First-principles data

ThSiO4 [I41/amd], (110) surface, 12.6 Å film by HSE06 => computed direct band gap 5.880 eV
NbO5Ta(100) surface [Pmn21], 7.7 Å slab by PBEsol => computed direct band gap 2.798 eV
F3Lu(10-10) surface [P-3m1], 16.5 Å slab by PBEsol (remark: doubtful) => computed direct band gap 7.143 eV
CdMoO6Te [P-421m] by PBE0@PBE => computed direct band gap 5.418 eV [experimental value: band gap = 3.59 eV (tetragonal)]
orthorhombic O3Sb2 [Pccn] by HSE06 => computed direct band gap 2.822 eV [experimental value: optical gap = 3.3 eV (orthorhombic)]
hexagonal La2O2S by PBE0@PBE => computed direct band gap 5.525 eV
Mo2O11Ta2 [R-3m], sheet, 2 layers thick by HSE06@PBE => computed direct band gap 4.411 eV
beta-GaSe [P63/mmc], sheet, 3 layers by LDA => computed direct band gap 1.105 eV [experimental value: bulk GaSe (P63/mmc): smallest direct gap = 1.97 eV (powder, diffuse reflectance)]
15R-SZn(11-20) surface [R3m], 7.6 Å slab by HSE06+D4 => computed direct band gap 3.848 eV [experimental value: bulk SZn (zincblende, F-43m): band gap = 3.8 eV (direct)]
As2K2Pd(100) surface [Cmcm], 13.2 Å slab by PBE => computed direct band gap 0.248 eV
SSeW [R3m], sheet, 3 layers thick by HSE06@PBE => computed direct band gap 1.224 eV [experimental value: SSeW (alloy, P63/mmc): optical gap = 1.77 eV (1 layer, micro-photoluminescence peak)]
O4TiZr(100) surface [I-4m2], 3.9 Å slab by PBEsol => computed direct band gap 3.896 eV [experimental value: bulk O4TiZr (alloy, Pbcn): band gap = 3.65 eV (diffuse reflectance at room temperature)]
AlAsGaSb(11-20) surface [P3m1], 4.2 Å slab by LDA => computed direct band gap 1.599 eV
BaSeS3 [P21/m], (100) surface, 16.3 Å film by PBEsol+D3(BJ) => computed direct band gap 1.085 eV
Bi2Sb2SeTe5 [Cm] by HSE06@PBE => computed direct band gap 0.329 eV
zinc-blende CdTe [F-43m], (110) surface, 18.4 Å film by r²SCAN => computed direct band gap 1.622 eV [experimental value: bulk CdTe (F-43m): band gap = 1.5 eV (bulk)]
Al2GaInSb4(010) surface [Cm], 4.4 Å slab by PBEsol => computed direct band gap 1.339 eV
Cd2ZnCl6 [C2/m], sheet, 2 layers by HSE06@PBE => computed direct band gap 5.201 eV
GaB2N3 [Imm2], (100) surface, 6.8 Å film by HSE06@PBE => computed direct band gap 3.563 eV
GeO4Si [C2221] by PBE => computed direct band gap 4.224 eV
B3PAsSb [P3m1], (11-20) surface, 3.4 Å film by LDA => computed direct band gap 1.323 eV
AlInPSb(11-20) surface [R3m], 6.4 Å slab by revTPSS => computed direct band gap 0.565 eV
LiO2Sc(001) surface [P41212], 9.9 Å slab by HSE06 => computed direct band gap 4.599 eV
Be3S4Se2Zn3(010) surface [Cm], 5.6 Å slab by PBEsol => computed direct band gap 2.623 eV
wurtzite AsGa(11-20) surface [P63mc], 10.1 Å slab by HSE06@PBE => computed direct band gap 1.689 eV [experimental value: bulk AsGa (cubic, F-43m): band gap = 1.35 eV]
In2O3 [Pbcn], (010) surface, 11.2 Å film by PBE => computed direct band gap 0.285 eV [experimental value: bulk In2O3 (bixbyite, Ia-3): band gap = 2.9 eV (direct)]
α-quartz BeF2(0001) surface, 10.6 Å slab by HSE06@PBE => computed direct band gap 9.433 eV
AlGaN2 [P3m1] by HSE06@PBE => computed direct band gap 4.403 eV
Al2InN3(11-20) surface [P3m1], 9.8 Å slab by PBE+D3 => computed direct band gap 1.198 eV
As3Ga2In(100) surface [I-4m2], 4.2 Å slab by RPBE => computed direct band gap 1.364 eV
InGaAlAs3 [Imm2] by PBEsol => computed direct band gap 0.464 eV
bismoclite (BiClO) by PBE+D4 => computed direct band gap 2.951 eV [experimental value: smallest direct gap = 3.5 eV (298 K, optical absorption)]